Sb2B2P3As [P3m1] was studied in PET-MAD-S 1.6 (machine-learned potential), where its cell volume per atom equals 18.7 Å³ per atom. Within MS-PBEl, HfWSi2C4 [P3m1] (P3m1 order with 20% unlike pairs) is found to have an average DOS within approximately ±0.4 eV of the Fermi level of 0.347 states/eV per atom. rhombohedral Be$_2$Zn$_3$Te$_5$ [R3m, rhombohedral] was studied in hybrid DFT (HSE06), where its calculated E$_g$ equals 2.69 eV. As measured, Be2Zn3Te5 (alloy, F-43m) has a smallest direct gap of 2.97 eV (film, doped, 295 K, optical absorption edge). Within DFT (LDA), rhombohedral ordered Sn$_{0.8}$Si$_{0.2}$C [R3m, rhombohedral] (lattice parameters set to Ge$_4$SiC$_5$ values) is found to have an average DOS within approximately ±0.2 eV of the Fermi level of 0.241 states/eV per atom. C6F4Br2 [P21/c] (on the lattice of C6F4I2) was studied in r2SCAN+D3(BJ), where its mean NN distance equals 1.431 angstrom and its average first-shell bond length around the Br site equals 1.871 angstrom. rhombohedral Ti$_3$NbC$_2$N$_2$ [R$\bar{3}$m, rhombohedral] was studied in PET-OMAD-S (machine-learned potential), where its wavenumber of the lowest-lying optical phonon at the Brillouin zone centre (negative if imaginary) equals 147.6 cm-1. rhombohedral Mg$_2$In$_3$ [R$\bar{3}$m, rhombohedral] ((11$\bar{2}$0)-plane biaxial strain: -4.5%) was studied in DFT-PBEsol, where its calculated E$_g$ equals 0.00 eV. Within DFT (r2SCAN), cubic USi$_3$ [Pm$\bar{3}$m, cubic] (+1.5% (001) biaxial strain, out-of-plane dimension fixed) (remark: without LO-TO splitting) is found to have a maximum zone-center phonon frequency (no LO-TO splitting) of 297 cm-1.